1. Mg₂AsN₃ [Cc]: DFT-r2SCAN calculated band gap E_g 2.68 eV
2. LaFe₂AsF₄ [C2/m]: r²SCAN+U calculated band gap E_g 0.81 eV
3. BaCu₂SiSe₄ [Ama2]: HSEsol calculated band gap E_g 2.46 eV; vs measured: BaCu2SiSe4 (trigonal): band gap 2.62 eV (single crystal)
4. SrZnCl₄ [I4₁/a]: G0W0 with spin-orbit coupling calculated band gap E_g 7.49 eV
5. KV₃O₆ [C2/c]: r²SCAN+U calculated band gap E_g 0.85 eV
6. Mn₅As₂Te₂ [P3̄m1]: DFT-HSE06 calculated band gap E_g 0.90 eV
7. ThPtIn₂ [Cmcm]: DFT-r2SCAN calculated band gap E_g 0.00 eV
8. TlNi₂S₂ [I4/mmm]: DFT-HSE06 calculated band gap E_g 0.00 eV; vs measured: band gap 0 eV (ThCr2Si2-type tetragonal, metallic, no gap)
9. Na2TeO4 [Imma]: DFT-HSE06 calculated band gap E_g 3.07 eV
10. Li₄CaAs₂ [P6₃/mmc]: DFT-HSE06 calculated band gap E_g 1.31 eV
11. Cs₂Li₂Hg₃S₅ [Cm]: DFT-r2SCAN calculated band gap E_g 1.31 eV
12. MgAl2Se4 [I-4]: DFT-HSE06 calculated band gap E_g 3.78 eV